HfTe5 (Cmcm): theory against experiment

### Band gap
| source | value | notes |
|---|---|---|
| SCAN+rVV10 | 0.00 eV | calculated |
| B1WC | 0.30 eV | calculated |
| r2SCAN+rVV10 | 0.00 eV | calculated |
| PBE | 0.00 eV | calculated |
| HSE06 with spin-orbit coupling | 0.00 eV | calculated |
| PBEsol | 0.00 eV | calculated |
| LDA | 0.00 eV | calculated |
| PBE+rVV10L | 0.00 eV | calculated |
| PBE+D3(BJ) | 0.00 eV | calculated |
| B3LYP | 0.38 eV | calculated |
| HSE06 | 0.00 eV | calculated |
| r²SCAN | 0.00 eV | calculated |
| optB86b-vdW | 0.00 eV | calculated |
| r2SCAN+D3(BJ) | 0.00 eV | calculated |
| experiment | 0.01 eV | single crystal, 15 K, ARPES |

### Lattice thermal conductivity at 300 K
| source | value | notes |
|---|---|---|
| r2SCAN+rVV10 | 2.3 W/(m K) | calculated |
| experiment | 0.41 W/(m K) | thermal conductivity, single crystal, along b, 295 K, time-domain thermoreflectance |

### Density
| source | value | notes |
|---|---|---|
| PBE+D3(BJ) | 7.123 g/cm³ | calculated |
| rev-vdW-DF2 | 6.78 g/cm³ | calculated |
| r2SCAN+D3(BJ) | 6.754 g/cm³ | calculated |
| optB86b-vdW | 6.8 g/cm³ | calculated |
| r2SCAN+D4 | 6.62 g/cm³ | calculated |
| vdW-DF-cx | 6.96 g/cm³ | calculated |
| r2SCAN+rVV10 | 6.72 g/cm³ | calculated |
| vdW-DF3-opt2 | 6.84 g/cm³ | calculated |
| r²SCAN | 6.39 g/cm³ | calculated |
| experiment | 6.806 g/cm³ | 298 K, pycnometry |
| experiment | 6.858 g/cm³ | X-ray lattice constants |